First-principles data

Compound  Symmetry  System  Theory  Remark  Result  measured
PdAu2Zn2  R-3m  -  r2SCAN meta-GGA  -  reflectance at 589 nm 69.86 %; RI at 589 nm 1.459; Im(ñ) at 589 nm 3.650; Im(ñ) at 193 nm 1.605  -
molybdenum sesquioxide (Mo2O3)  #167  +1% uniaxial strain along [11-20]  r2SCAN meta-GGA  -  average DOS within approximately ±0.2 eV of the Fermi level 0.143 states/eV per atom; E(ε) − E(0) 0.938 meV/atom; longitudinal stress in uniaxial tension (+) or compression (−) 3.026 GPa  -
SrAg4Ge3  #123  -  HSE06 hybrid DFT  -  average DOS within approximately ±0.2 eV of the Fermi level 0.309 states/eV per atom  -
TaNb2VN4  #25  +1% biaxial strain in the (001) plane  DFT (PBEsol)  -  frequency of the lowest Γ-point optical mode (negative values denote imaginary frequencies) 180.0 cm-1  -
HfAuMn  #107  -  TM  not the ground state; doubtful: it includes the strain energy of another functional's geometry  enthalpy of formation -0.23 eV/atom  -
ordered Cd0.6Zn0.4S0.2Se0.8  #160  -  DFT (PBEsol)  -  direction-averaged hole mass m_h (harmonic mean) 0.220 mₑ  -
nickel(II) orthosilicate spinel  -  at 10 GPa  r2SCAN meta-GGA  -  average volume per atom 8.9 A^3/atom  Ni2SiO4 (Fd-3m) at ambient pressure: volume 9.30 Å³/atom (296 K, diffraction)
L12 TiPt3  #221  +0.5% uniaxial strain along [001]  MEAM (force field)  -  average volume per atom 15.4 A^3/atom  unstrained TiPt3 (Pm-3m): volume 14.80 Å³/atom (diffraction)
CaAg6Ge2  P4/mmm  +2% biaxial strain in the (001) plane, other dimensions held  SOGGA  -  calculated bandgap 0.00 eV  -
CrRhAs  P-62m  spins up-up-down  HSE06 hybrid DFT  -  average DOS within approximately ±0.2 eV of the Fermi level 0.219 states/eV per atom; DOS spin polarization near E_F 3.76 %; maximum site-projected spin moment 3.703 Bohr magnetons  CrRhAs (P-62m): ordered moment 2.21 μB (for Cr, 3.5 K, neutron powder diffraction)
beta-PbO  Pbcm  -  rev-vdW-DF2  -  calculated bandgap 2.00 eV  band gap 2.8 eV (massicot)
In2Al2PAs3  Cmmm  -  r²SCAN+rVV10  doubtful  Im(ñ) at 589 nm 1.159  -
PtIrNiSi3  Pm  -  r2SCAN meta-GGA  -  mean radius of the first coordination shell around the iridium site 2.553 angstrom  -
ordered Cd0.75Zn0.25S0.25Se0.75  #156  -  MACE-MPA-0 (machine-learned potential)  -  average volume per atom 27.6 A^3/atom  -
Mn4P3  #12  -  HSE06 hybrid DFT  -  calculated bandgap 0.00 eV  -
CdZn2STe2  C222  -2% biaxial strain in the (001) plane  HSE12  -  calculated bandgap 0.91 eV  -
FePb2C6P6  P-3  -  r2SCAN meta-GGA  doubtful: it includes the strain energy of another functional's geometry  enthalpy of formation 0.99 eV/atom  -
C7H8N4Te  #4  -2% biaxial strain in the (010) plane  rVV10  doubtful  electron band mass 4.07 mₑ  -
C15 yttrium dialuminide  -  -  PBEsol+SOC  -  average DOS within approximately ±0.2 eV of the Fermi level 0.642 states/eV per atom  -
Hf2V3Rh  #166  -  WC  -  average DOS within approximately ±0.2 eV of the Fermi level 0.703 states/eV per atom  -
Sr8RuPtO12  #148  -  MS0  doubtful: it includes the strain energy of another functional's geometry  enthalpy of formation -2.48 eV/atom  -
Pd8Sn2Bi  #12  -  SevenNet-0 (machine-learned potential)  -  modulus of rigidity (Hill average) 22.47 GPa; Hill Young's modulus E_H 63.39 GPa; Poisson's ratio (Hill) 0.410; polycrystalline longitudinal sound velocity 3.625 km s⁻¹; shear sound speed (polycrystalline) 1.414 km s⁻¹; Debye temperature Θ_D from the average sound velocity 184.1 K  -
BaB2F8  P-3m1  -  HSE06 hybrid DFT  -  calculated bandgap 10.01 eV  -
Th4N2Sb2SO  C222  on the lattice of Th4N2Bi2SO  HSE06 hybrid DFT  -  calculated bandgap 0.81 eV  -